Calculated properties

B$_{5}$N$_{4}$Sb (Imm2) / PBEsol / density of states within about 0.2 eV of the Fermi level 0.182 states/eV per atom
SiGe3Te4I4 (P1) / rVV10 (remark: doubtful: it relaxed to a cell whose proportions differ from the given one's by over 8%) / bulk modulus 21 GPa
ZrPd$_{2}$In (Fm$\bar{3}$m) / LDA+SOC / density of states within about 0.2 eV of the Fermi level 0.690 states/eV per atom / mean Fermi velocity 3.923 10⁵ m/s
β-MoGe2 (I4/mmm) / PBEsol / volume 15 Å³/atom; vs experiment: MoGe2 (Pnma): volume = 15.65 Å³/atom (diffraction)
Sr$_{2}$AuAl (R3m) / PET-OMat-S (machine-learned potential) / volume 36 Å³/atom
La4Mg3Ga (R-3m), at 2 GPa / BEEF-vdW / density of states within about 0.2 eV of the Fermi level 1.062 states/eV per atom
TiTaNi (Fmmm) / WC / density of states within about 0.2 eV of the Fermi level 1.063 states/eV per atom
ordered Sn$_{0.5}$Ge$_{0.5}$ (Cmc2$_{1}$) / optB88-vdW / computed band gap 0.0 eV
TiW2Ga (P4/mmm) / PBEsol / volume 15 Å³/atom
Ga$_{3}$AlP$_{2}$As$_{2}$ (R3m), (11$\bar{2}$0) in-plane biaxial strain of +3%, no out-of-plane cell relaxation / r2SCAN / lowest optical phonon at the zone centre (negative if imaginary) 59.54 cm⁻¹
HfZr2N3 (P-6m2) / PBEsol / lowest optical phonon at the zone centre (negative if imaginary) 71.65 cm⁻¹ / resistivity from phonons at 300 K (in the basal plane) 30.71 μΩ cm / resistivity from phonons at 300 K (along c) 7.917 μΩ cm / electron-phonon coupling constant λ 0.351 / electrons' mean free path at 300 K 9.270 nm
VRuF6 (R-3) / r²SCAN+rVV10 / net moment 0.1 μB/atom
LaCu2Ga3 (P6/mmm) / HSEsol / computed band gap 0.0 eV
HfNbSi$_{2}$C$_{4}$ (P3m1), (0001)-plane biaxial strain: -1.5% / PBEsol+SOC / density of states within about 0.2 eV of the Fermi level 0.381 states/eV per atom
YInF$_{4}$ (C2/c) / r2SCAN / density 4.202 g/cm³ / mean distance to the nearest neighbour 2.209 Å / lattice constant a 13.64 Å / lattice constant b 5.536 Å / lattice constant c 6.121 Å / β of the conventional cell 107.0 °
wolframite-type GaNbO$_{4}$ / PBEsol / lowest optical phonon at the zone centre (negative if imaginary) 134.8 cm⁻¹ / mean electronic relative permittivity 5.532 / mean lattice thermal conductivity at 300 K 7.241 W/(m K) / mean lattice thermal conductivity at 300 K with a single isotope of each element 7.257 W/(m K) / long-wavelength refractive index (mean over directions) 2.352
Al$_{4}$BP$_{5}$ (R3m) / r2SCAN / hole mass (harmonic mean over directions) 0.352 m_e
LiSrCuF$_{6}$ (P312), ε_[1$\bar{1}$00] = +1.5%, uniaxial / PBEsol / lowest optical phonon at the zone centre (negative if imaginary) 83.21 cm⁻¹
CrGaNbVO$_{8}$ (Cm) / PBEsol / volume 12 Å³/atom
MgLu3C (Pm-3m) / r²SCAN-L / density of states within about 0.2 eV of the Fermi level 0.981 states/eV per atom
CaZrGe$_{2}$O$_{7}$ (C2) / PBEsol / highest zone-centre vibration of the computed cell 865.6 cm⁻¹
TiNi$_{2}$ (Fd$\bar{3}$m), ε_[001] = +1.6%, uniaxial / optB86b-vdW / lowest optical phonon at the zone centre (negative if imaginary) -44.32 cm⁻¹
TiOs$_{2}$Ge (Fm$\bar{3}$m) / PBEsol / volume 14 Å³/atom
PdNiGe (P4/nmm) / BEEF-vdW / volume 14 Å³/atom